First-principles data

CuAuAgIn (I-4m2, tetragonal), under an applied pressure of 6 GPa | GGA-PBEsol | volume 15.8 Å³ per atom
CO2 (P4_2/mnm, tetragonal), under an applied pressure of 4 GPa | HSE06+D3 | volume 11.8 Å³ per atom; vs experimental value: CO2 (Pa-3) at ambient pressure: volume 14.82 Å³/atom (150 K, diffraction)
LaAlSiO (P6_3mc, hexagonal), under an applied pressure of 5 GPa | GGA-PBEsol | volume 18.4 Å³ per atom
Al5Ga3N8 (C222), +0.75% uniaxial strain along [100] | HSE | volume 8.7 Å³ per atom
Hg7Se6Te (R3m), at 1 GPa | GGA-PBEsol | volume 29.2 Å³ per atom
CaPdAl2Ge (I4mm, tetragonal) | optB88-vdW | volume 19.5 Å³ per atom
PbZnTe2 (R-3m, rhombohedral) | GGA-PBEsol | volume 27.4 Å³ per atom
Pt7Ni5 (Pmm2), +1% biaxial strain in the (010) plane | GGA-PBEsol | volume 13.4 Å³ per atom
HfZrGe2O8 (Cm, monoclinic) | GGA-PBEsol | volume 12.8 Å³ per atom
WCo7 (Fm-3m) | MACE-MPA-0 (machine-learned potential) | volume 11.4 Å³ per atom
NaCaP (F-43m, cubic) | GGA-PBEsol | volume 25.2 Å³ per atom
Pb2CdS3 (Immm) | DFT-LDA | volume 22.9 Å³ per atom
MnPtCu2 (P4/mmm, tetragonal) | DFT-LDA | volume 12.5 Å³ per atom
MgScCuZn (P4/nmm, tetragonal) | GGA-PBEsol | volume 16.8 Å³ per atom
MnN (I4/mmm, tetragonal), biaxially strained by -1% in the (100) plane | PET-OMat-S (machine-learned potential) | volume 8.3 Å³ per atom
Be3Hg3SeTe5 (P3m1, trigonal) | PET-OMAD-S (machine-learned potential) | volume 27.0 Å³ per atom